Computed values

Calculations on cubic PbTiO3 (initialized in Pm-3m symmetry) with r2SCAN yield a V/N of 12.2 Å³ per atom. Measurements on PbTiO3 (P4mm) find a volume of 12.63 Å³/atom (diffraction).

Calculations on monoclinic Fe3CoNi2 intermetallic [C2/m, no. 12] ((001) in-plane biaxial strain of +1%) with PBE yield a V/N of 11.4 Å³ per atom.

Calculations on Sn5SSe4 [R-3m] (+1% biaxial strain in the (0001) plane) with PBEsol yield a V/N of 26.0 Å³ per atom.

Calculations on cubic SnHfO3 (tin hafnium oxide) [Pm-3m, no. 221] (pressurized to 3 GPa) with PET-OMAD-S (machine-learned potential) yield a V/N of 13.5 Å³ per atom.

With PET-OMAD-S (machine-learned potential), we obtain for Ru3Pt [Imm2] (+0.75% biaxial strain in the (001) plane) a V/N of 13.8 Å³ per atom.

Calculations on hcp Ti (uniaxially strained by +4.5% along [11-20]) with GFN1-xTB (tight binding) yield a V/N of 18.6 Å³ per atom. Measurements on unstrained Ti (P63/mmc) find a volume of 17.66 Å³/atom (diffraction).

With PBEsol, we obtain for rhombohedral MgCdZn2O4 (magnesium cadmium zinc oxide) [R3m, no. 160] a V/N of 12.8 Å³ per atom.

With LDA, we obtain for GeO [P4/nmm] (at 1.5 GPa) a V/N of 12.7 Å³ per atom.

With GFN1-xTB (tight binding), we obtain for trigonal Ge2Si [P3m1, no. 156] a V/N of 23.5 Å³ per atom.

With PET-MAD-S 1.6 (machine-learned potential), we obtain for cubic Au [Fm-3m, no. 225] a V/N of 17.8 Å³ per atom. Experiment gives Au (Fm-3m) a volume of 16.88 Å³/atom (293 K, diffraction).

With PET-OMat-S (machine-learned potential), we obtain for Sn2ZnS2Se [Imm2] a V/N of 28.4 Å³ per atom.

With PBE, we obtain for hexagonal Be2TaVC2 (beryllium tantalum vanadium carbide) [P-6m2, no. 187] ((10-10) in-plane biaxial strain of -0.75%) a V/N of 8.6 Å³ per atom.

Calculations on tetragonal Sc2InN3 (scandium indium nitride) [I4/mmm, no. 139] with SevenNet-l3i5 (machine-learned potential) yield a V/N of 12.0 Å³ per atom.

With LDA, we obtain for trigonal AgGaO2 (silver gallium oxide) [P3m1, no. 156] a V/N of 12.6 Å³ per atom. When AgGaO2 (Pna21) is measured, the volume is 13.59 Å³/atom (293 K, diffraction).

Calculations on tetragonal GePb3 [P-4m2, no. 115] (pressurized to 3 GPa) with PBEsol yield a V/N of 33.5 Å³ per atom.

Calculations on monoclinic Ge3Si5 [Cm, no. 8] (pressurized to 2 GPa) with GFN1-xTB (tight binding) yield a V/N of 22.3 Å³ per atom.

Calculations on orthorhombic Mg3Se2S [Cmc21, no. 36] ((010) in-plane biaxial strain of +1.5%) with PBEsol yield a V/N of 25.2 Å³ per atom.

With PBE, we obtain for rhombohedral KNaBr3 (potassium sodium bromide) [R-3c, no. 167] a V/N of 33.5 Å³ per atom.

Calculations on orthorhombic HfMoCo2Si2 (hafnium molybdenum cobalt silicide) [Pmc21, no. 26] ((001) in-plane biaxial strain of -1.5%) with PET-MAD-S 1.6 (machine-learned potential) yield a V/N of 13.0 Å³ per atom.

Calculations on orthorhombic TiNb3O8 (titanium niobium oxide) [Immm, no. 71] with r2SCAN yield a V/N of 11.5 Å³ per atom.

Calculations on cubic Co9S8 (cobalt sulfide) [Fm-3m, no. 225] with PET-OMat-S (machine-learned potential) yield a V/N of 14.0 Å³ per atom. As measured, it has a volume of 14.39 Å³/atom (diffraction).

With GFN1-xTB (tight binding), we obtain for tetragonal B2NAs [P-4m2, no. 115] ((110) in-plane biaxial strain of -1%) a V/N of 9.4 Å³ per atom.

Calculations on cubic LiCuTi4S8 (lithium copper titanium sulfide) [F-43m, no. 216] with PET-OMAD-S (machine-learned potential) yield a V/N of 17.5 Å³ per atom.

Calculations on orthorhombic Cs3RbF4 (cesium rubidium fluoride) [Cmmm, no. 65] with PET-MAD-S 1.6 (machine-learned potential) yield a V/N of 26.0 Å³ per atom.

Calculations on orthorhombic Sr2HfPbO6 (strontium hafnium lead oxide) [Amm2, no. 38] with r2SCAN yield a V/N of 14.5 Å³ per atom.

Calculations on monoclinic HfTiO4 (hafnium titanium oxide) [Pc, no. 7] (uniaxially strained by +1.5% along [001]) with PBEsol yield a V/N of 10.6 Å³ per atom.

With PET-OMat-S (machine-learned potential), we obtain for monoclinic MnFe2Ni3 intermetallic [C2/m, no. 12] a V/N of 11.4 Å³ per atom.

With PET-OMat-S (machine-learned potential), we obtain for rhombohedral RuIrSi4 (ruthenium iridium silicide) [R-3m, no. 166] (remark: doubtful: it relaxed to a cell whose proportions differ from the given one's by over 8%) a V/N of 15.5 Å³ per atom.

With GFN1-xTB (tight binding), we obtain for TiO2-II [Pbcn] (+0.8% uniaxial strain along [001]) a V/N of 9.2 Å³ per atom. Measurements on unstrained TiO2 (P42/mnm) find a volume of 10.38 Å³/atom (diffraction).

Calculations on orthorhombic RuNbO4 (ruthenium niobium oxide) [Cmmm, no. 65] with PBE yield a V/N of 11.5 Å³ per atom.

With PET-OMat-S (machine-learned potential), we obtain for Co3Cu [P-3m1] (-0.75% biaxial strain in the (11-20) plane) a V/N of 11.0 Å³ per atom.

With MACE-MPA-0 (machine-learned potential), we obtain for cubic Fe5ZnO8 (iron zinc oxide) [F-43m, no. 216] (uniaxially strained by +1% along [111]) (remark: not the ground state) a V/N of 11.6 Å³ per atom.